Simulation summary

* scandium monoselenide, (001) surface slab, about 8 Å thick, with Pb for the outermost Sc: DFT (r2SCAN) average DOS within approximately ±0.2 eV of the Fermi level 0.518 states/eV per atom
* InGa2AlAs4 in P1, Ge substituting for Ga (site 2 of 2), 1 in 8: DFT (PBEsol) (remark: doubtful: it includes the strain energy of another functional's geometry) ΔE_sub 1.27 eV
* trigonal ordered PtSe0.25S1.75 in P3m1, isolated sheet, 2 layers: DFT (PBE) (remark: doubtful) electron affinity χ 4.91 eV
* reidite (ZrSiO4) in I41/a, (101) surface, 12.9 Å film: MACE-MPA-0+D3(BJ) (machine-learned potential) surface formation energy 1.74 J m-2
* TiVSi4 in F222, (110) surface, 6.0 Å film: AM05 average DOS within approximately ±0.2 eV of the Fermi level 0.820 states/eV per atom
* AlSb in F-43m, neutral Al interstitial, 32-atom cell, Sb-rich: DFT (PBEsol) formation enthalpy 2.46 eV
* (100)-oriented orthorhombic RuAsN surface in Pmn21, 5.7 Å film: DFT (PBEsol) IP 4.76 eV
* InGaO3 in Cm: DFT (PBEsol) theoretical VBM–CBM gap 1.16 eV [experimental value: InGaO3 (β-Ga2O3 type, C2/m): band gap 3.3 eV (approximate)]
* magnesium diiodide, Te_I in a sheet, 1 in 24: DFT (PBEsol) total magnetic moment per cell 1 Bohr magnetons, maximum local spin moment 0.275 Bohr magnetons
* (10-10)-oriented 2H-NbLiS2 surface, 5.8 Å film: DFT (PBE) electron affinity χ 4.34 eV
* triclinic ordered Cs2Sn0.5Ge0.5I3.5Cl2.5 in P1: r²SCAN+D3(BJ)-ATM alloy formation enthalpy from the R-3m parent compounds Cs4SnGeCl12 and Cs4SnGeI12 26.00 meV per atom
* cubic zirconium nitride fluoride in F-43m: DFT (PBEsol) formation energy per atom -2.44 eV per atom
* tetragonal BSbO4 in I41/amd: DFT (r2SCAN) lattice parameter a 6.235 angstrom, c lattice constant 5.546 angstrom, ρ_calc 6.056 g cm⁻³, mean nearest-neighbor separation 1.574 angstrom, closest atom–atom distance 1.478 angstrom
* (10-10)-oriented trigonal W2Ta surface in P-3m1, 7.9 Å film: DFT (PBE) electron work function 4.26 eV
* (110)-oriented tetragonal CuNiFeCr surface in P4mm, 5.2 Å film: DFT (PBE) (remark: doubtful: it includes the strain energy of another functional's geometry) surface formation energy 1.95 J m-2
* (001)-oriented BC8 carbon surface, 4.5 Å film, hydrogen-capped: DFT (PBEsol) IP 3.90 eV
* rhombohedral Bi3Se4 in R-3m, isolated sheet, 1 layer: PBE+D3(BJ) mean nearest-neighbor separation 2.902 angstrom, thickness between the outermost atoms 10.04 angstrom, lattice parameter a 4.285 angstrom
* tetradymite-type Sb2SeTe2, I_Se, 14.3% I: r²SCAN+D3(BJ) theoretical energy gap between occupied and unoccupied states 0.000 eV
* Cs2BrI in P4/mmm: WC effective mass of electrons 0.29 m_e
* Cd2HfSiO6 in Cm: MACE-MPA-0 (machine-learned potential) maximum zone-centre vibrational frequency of the computational cell 796.6 cm^-1
* (001)-oriented anatase-type zirconium oxide surface, 13.3 Å film: DFT (PBEsol) mean nearest-neighbor separation 2.066 angstrom, geometric slab thickness excluding atomic radii 11.65 angstrom, closest atom–atom distance 2.060 angstrom
* (010)-oriented monoclinic NiPtGeSi surface in P21/m, 3.6 Å film: DFT (PBEsol) (remark: doubtful: it includes the strain energy of another functional's geometry) surface formation energy 1.30 J m-2
* TiSSe in P3m1: DFT (LDA) average DOS within approximately ±0.4 eV of the Fermi level 0.290 states/eV per atom
* hexagonal ordered Sn1.5Ge1.5N4 in P-6, Bi_Sn, 1 in 6: DFT (PBEsol) (remark: doubtful) total magnetic moment per cell 0.333 Bohr magnetons, maximum local spin moment 0.056 Bohr magnetons
* orthorhombic MoNbS4 in Pmn21: DFT (r2SCAN) volume per atom 18.7 Å^3/atom
* (11-20)-oriented rhombohedral zinc silicon nitride surface in R3m, 7.6 Å film: DFT (PBE) mean nearest-neighbor separation 1.771 angstrom, geometric slab thickness excluding atomic radii 6.913 angstrom, closest atom–atom distance 1.643 angstrom
* (110)-oriented rocksalt strontium monoselenide surface, 11.0 Å film: HSE06@PBE theoretical min. direct gap 2.590 eV [experimental value: bulk SrSe (Fm-3m): smallest direct gap 4.47 eV (single crystal, optical spectra)]
* (100)-oriented monoclinic ordered Hf0.8Zr0.2C surface in C2/m, 9.4 Å film: DFT (PBEsol) mean nearest-neighbor separation 2.186 angstrom, geometric slab thickness excluding atomic radii 8.124 angstrom, closest atom–atom distance 2.121 angstrom
* (001)-oriented monoclinic platinum diarsenide surface in C2/m, 16.6 Å film: DFT (PBEsol) mean nearest-neighbor separation 2.506 angstrom, geometric slab thickness excluding atomic radii 15.15 angstrom, closest atom–atom distance 2.449 angstrom
* monoclinic yttrium hafnate in C2/m, V_Hf^{×}, 33-atom cell: hybrid DFT (HSE06) (remark: doubtful) theoretical maximum gap around the Fermi energy 2.510 eV
* cubic NiBe4Si in F-43m, V_Ni^{×}, 24-atom cell: PW91 average DOS within approximately ±0.4 eV of the Fermi level 0.224 states/eV per atom
* ZrOS in P213: DFT (LDA) formation energy per atom -2.83 eV per atom